A neutral Ga vacancy in Ga5As3Te3 in Cm (Ga-rich) was studied in r²SCAN, where its formation energy equals 2.11 eV.

A (010) slab of orthorhombic InGaSeS2 in Cmc21 was studied in the study of adsorption in HSE06+D4 (starting from r2SCAN's structures), where its ΔE_ads(CO) at the HSE06-D4 level equals -0.05 eV.

The (0001) surface of Li3Ni4Si2 in P-3m1 (no spin) was studied in r²SCAN, where its workfunction equals 2.60 eV.

monoclinic Al72PoO71N24 in Cm was studied in r²SCAN, where its net spin moment equals 0.00 μ_B/atom.

monoclinic Bi2SbS4Br in C2/m was studied in r2SCAN+rVV10, where its mean atomic volume equals 24.6 A^3/atom.

Within r2SCAN+rVV10 with independent particles and HSE06's gap, at long wavelengths, pyrite-type CdSe2 in Pa-3 (gap: HSE06, wavelength: 589, thickness: 500) is found to have an index of refraction n(λ → ∞) at the independent-particle level of 2.90 and a zero-frequency birefringence at the independent-particle level of 0.000.

The Vac_{Se}^0 defect in wurtz-stannite Cu2CdSnSe4 was studied in r²SCAN, where its total magnetic moment change ΔM upon vacancy formation equals 0.00 Bohr magnetons.

Within r2SCAN+rVV10, monoclinic Cs4ZrTe4 in C2/c is found to have an area-averaged γ of the equilibrium crystal shape (ECS) of 0.20 J/m^2, a dominant facet family's share of the equilibrium crystal shape (ECS) area of 36 %, a flatness of the Wulff construction of 1.336, a particle elongation (Gibbs–Wulff construction) of 1.07, a sphericity Ψ of the equilibrium particle shape of 0.88 and a formation energy of a 5 nm nanoparticle of -1.205 eV per atom.

orthorhombic Sr2SiSe4 in Ama2 was studied in r²SCAN, where its r2SCAN high-frequency relative permittivity equals 5.09.

Within r²SCAN, monoclinic SrLaMgRuO6 in Pc is found to have a mean atomic volume of 12.2 A^3/atom.

Within r²SCAN, orthorhombic Pr3CuSi2 in Pnma is found to have a compression modulus of 67 GPa.

monoclinic Na3Ti2Si2O8(PO4) in Cc was studied in r2SCAN+rVV10, where its modulus of rigidity (G) equals 60 GPa and its Young modulus equals 153 GPa.

Within r2SCAN+rVV10, triclinic WSi8As7S8 in P1 is found to have a net spin moment of 0.00 μ_B/atom.

Within r²SCAN, an isolated Li solute atom in orthorhombic Nb3C in Pmmn is found to have an enthalpy of dissolution per Li atom of 2.02 eV, a solution energy of Li referenced to its chemical potential at saturation of 2.02 eV and a misfit volume of Li of -3.0 Å3.

Ruddlesden–Popper KLaTiO4 was studied in r2SCAN+rVV10, where its formation energy from the elements equals -3.34 eV per atom.

In experiments on Ru2P (Pnma), the volume is 13.09 Å³/atom (diffraction). Within r²SCAN, orthorhombic Ru2P in Pnma is found to have a mean atomic volume of 13.1 A^3/atom.